Crystal	Symmetry	experiment	Theory	Remark	Result
beta-gallium(II) sulfide	P6_3/mmc, hexagonal	a = 3.585, c = 15.5 Å (hP8)	B3LYP	it relaxed far from the starting structure	unit-cell edge length a 3.673 Å; unit cell dimension c 22.362 Å
orthorhombic CuFe2S3	-	-	rev-vdW-DF2	-	ΔE_f -0.41 eV atom⁻¹
ZnCo2O4	Fd-3m	ZnCo2O4 (spinel, Fd-3m): highest zone-centre phonon = 686.31 cm⁻¹ (A1g, Raman-active modes only, cation-disordered electrodeposited film)	optB88-vdW	without LO-TO splitting	highest Γ-point phonon frequency 692 1/cm
rock-salt rubidium iodide	-	electronic permittivity = 2.6 (square of refractive index)	HSE06	-	ε_inf 2.59
K3Ta2AsSe11	Cc, monoclinic	volume = 27.78 Å³/atom (diffraction)	r²SCAN	-	atomic volume 28.9 Å³/atom
ZrIrSn	P-62c, hexagonal	ZrIrSn (P-62m): volume = 18.88 Å³/atom (diffraction)	RPBE	-	atomic volume 19.8 Å³/atom
Pb2Nb2O3(SeO3)4	C2/c, monoclinic	Pb2Nb2O3(SeO3)4 (monoclinic): band gap = 3.15 eV	r2SCANh	-	calculated VBM–CBM gap 3.78 eV
alpha-Zn3P2	P42/nmc	formation enthalpy = -39.5 kcal/mol, or -0.343 eV/atom (tetragonal, 298 K, from red phosphorus)	GGA-PBEsol	-	ΔE_f -0.17 eV atom⁻¹